Computed values

1. B2 cobalt aluminide: PBEsol electron-phonon coupling constant λ 0.063, electrons' mean free path at 300 K 63.96 nm
2. body-centered cubic potassium metal: PBEsol electron-phonon coupling constant λ 0.125, electrons' mean free path at 300 K 37.59 nm; vs observed: electron–phonon coupling constant 0.13 (recommended thermodynamic lambda)
3. rock-salt scandium monosulfide, at 2 GPa: PBEsol (remark: doubtful) electron-phonon coupling constant λ 0.718; vs observed: ScS (rocksalt, Fm-3m) at ambient pressure: electron–phonon coupling constant 0.61 (ceramic, by McMillan's formula, specific heat with McMillan formula)
4. Na (Im-3m), +1% biaxial strain in the (110) plane: PBEsol electron-phonon coupling constant λ 0.188, electrons' mean free path at 300 K 37.53 nm; vs observed: unstrained Na (Im-3m): electron–phonon coupling constant 0.16 (recommended thermodynamic lambda)
5. B2 RuGa (Pm-3m): r²SCAN electron-phonon coupling constant λ 0.508, electrons' mean free path at 300 K 5.897 nm
6. L12 Al3Lu (#221): PBEsol electron-phonon coupling constant λ 0.248, electrons' mean free path at 300 K 18.74 nm
7. Al2CuIr (#123), on the lattice of NiCuAl2: PBEsol (remark: doubtful) electron-phonon coupling constant λ 0.322
8. rock-salt NbC (Fm-3m): PBEsol (remark: doubtful: the k-mesh, or the interpolation on it, may be too coarse) electron-phonon coupling constant λ 0.803, electrons' mean free path at 300 K 4.095 nm; vs observed: electron–phonon coupling constant 0.61